Calculated properties

In2O3 (C2/m), +2% biaxial strain in the (100) plane by DFT (PBEsol) → mean atomic volume 14 Å³ per atom [experiment: unstrained In2O3 (R-3c): volume 12.61 Å³/atom (diffraction)]
ZnSnO2 (P3m1) by DFT (PBEsol) (remark: without LO-TO splitting) → ω_max(Γ) 478 cm^-1
GeSi3C3Sn (Pmm2) by PET-OMAD-S (machine-learned potential) → formation energy per atom 0.1 eV/atom
Ga2NAs (R3m), using the Ga2NP cell parameters by DFT (PBEsol) → avg. NN distance rNN 2.050 angstrom, ⟨d⟩ from the As site to its 4 NNs 2.314 angstrom
FeNi (Pm-3m) by optB88-vdW (remark: doubtful: it includes the strain energy of another functional's geometry) → E − E(R-3m) 67.32 meV/atom
NbGaCs4Br12 (R-3m) by SevenNet-l3i5 (machine-learned potential) (remark: without LO-TO splitting) → ω_max(Γ) 229 cm^-1
Nb2Hf2CN3 (Pm), biaxially strained by +1.5% in the (001) plane by r2SCAN meta-GGA → d_max from N to its first coordination shell 2.461 angstrom, strain along the (001) plane normal -1.074 %
TiBaO3 (Amm2), (001)-plane biaxial strain: +2.4%, cell clamped out of plane by DFT-LDA → hole effective mass (harmonic mean over directions) 1.253 mₑ
WTaGe2Si2 (P4mm) by r2SCAN meta-GGA → formation energy per atom -0.2 eV/atom
NbWC2 (R-3m) by vdW-DF-C09 → calculated bandgap 0.0 eV
CuAu2AgSn4 (P2/m) by SevenNet-l3i5 (machine-learned potential) → mean atomic volume 23 Å³ per atom
In2PN (P-4m2) by DFT (PBE) → a-axis lattice constant 3.896 angstrom, unit cell dimension c 5.491 angstrom, crystallographic density Dx 5.473 g/cm3, avg. NN distance rNN 2.326 angstrom